Volume: theory against experiment

### BaNi2Si2 (Cmcm)
| source | value | notes |
|---|---|---|
| r2SCAN+rVV10 | 19.43 Å³/atom | calculated |
| DFT-PBE | 19.96 Å³/atom | calculated |
| DFT-r2SCAN | 19.73 Å³/atom | calculated |
| experiment | 19.70 Å³/atom | diffraction |

### SmRu2Ge2 (I4/mmm)
| source | value | notes |
|---|---|---|
| DFT-PBE | 18.31 Å³/atom | calculated |
| DFT-r2SCAN | 17.98 Å³/atom | calculated |
| PET-OMat-S (machine-learned potential) | 18.32 Å³/atom | calculated |
| DFT-PBEsol | 17.87 Å³/atom | calculated |
| experiment | 17.76 Å³/atom | diffraction |

### C6H4NBr2Cl (Pnma)
| source | value | notes |
|---|---|---|
| r2SCAN+D4 | 14.43 Å³/atom | calculated |
| experiment | 14.87 Å³/atom | 293 K, diffraction |

### CsC6HO4Cl2·2H2O (P21/c)
| source | value | notes |
|---|---|---|
| r2SCAN+rVV10 | 12.27 Å³/atom | calculated |
| experiment | 13.11 Å³/atom | 293 K, diffraction |